Simulation summary

| compound | space group | case | method | remark | cell volume per atom [A^3/atom] | experiment |
|---|---|---|---|---|---|---|
| In4NAs3 | #160 | +1.2% biaxial strain in the (10-10) plane | DFT (LDA) | - | 24.3 | - |
| Na2BeSiO4 | #7 | - | MACE-MPA-0 (machine-learned potential) | - | 11.1 | Na2BeSiO4 (Pca21): volume 10.51 Å³/atom (diffraction) |
| ordered LiGaSe1.5S0.5 | #8 | -1% biaxial strain in the (001) plane | PET-MAD-S 1.6 (machine-learned potential) | - | 22.1 | - |
| h-BN | #194 | - | DFT (LDA) | - | 8.8 | volume 9.04 Å³/atom (diffraction) |
| K3Bi2 | #15 | - | PET-OMAD-S (machine-learned potential) | - | 40.2 | - |
| ordered VSnS3.5Se0.5 | #156 | - | PET-OMat-S+D3(BJ) (machine-learned potential) | - | 20.1 | - |
| CuTe | #194 | - | DFT (LDA) | - | 19.7 | CuTe (Pmmn): volume 22.45 Å³/atom (diffraction) |
| La3Si2N3O4 | #71 | - | DFT-PBE | - | 12.1 | - |
| RbAsF6 | #148 | -2.4% uniaxial strain along [0001] | PBE+D3 | doubtful: this method may have relaxed the cell to another structure than the given one | 16.1 | - |
| ZnGeO3 ilmenite | - | - | DFT-PBEsol | - | 9.9 | - |
| SrCo2ZrO6 | P4/mmm | at 3 GPa | PET-MAD-S 1.6 (machine-learned potential) | - | 10.0 | - |
| ordered GeS1.5Se0.5 | #156 | - | DFT (LDA) | - | 19.4 | - |
| Co3Ni2Si10 | #12 | - | GFN1-xTB (tight binding) | - | 14.1 | - |
| CoPdGe2 | #4 | -2% biaxial strain in the (001) plane | SevenNet-l3i5 (machine-learned potential) | - | 14.5 | - |
| InAlBN3 | #8 | - | PET-OMAD-S+D3(BJ) (machine-learned potential) | - | 9.9 | - |
| Ag2In3 | #12 | - | DFT (r2SCAN) | - | 21.8 | - |
| B11 TiAg | P4/nmm | -0.75% biaxial strain in the (001) plane | EAM (force field) | - | 17.6 | unstrained TiAg (P4/mmm): volume 17.17 Å³/atom (diffraction) |
| ordered Cs0.5Rb0.5GaBr0.5Cl2.5 | #44 | - | MACE-MPA-0 (machine-learned potential) | doubtful: it relaxed to a cell whose proportions differ from the given one's by over 8% | 33.4 | - |
| Li2InPb | #225 | - | DFT-PBEsol | - | 20.1 | - |
| rhodochrosite (MnCO3) | - | -3% biaxial strain in the (0001) plane | DFT-PBE | - | 10.2 | unstrained MnCO3 (R-3c): volume 10.29 Å³/atom (295 K, diffraction) |
| Pt6AgZn | #123 | -0.5% uniaxial strain along [100] | DFT-PBEsol | - | 14.9 | - |
| AlGaO3 | #161 | - | DFT-PBEsol | - | 9.1 | - |
| YGaN2 | #123 | - | PET-MAD-S 1.6 (machine-learned potential) | - | 12.5 | - |
| PdAuAgIn | #216 | - | DFT (LDA) | - | 16.5 | - |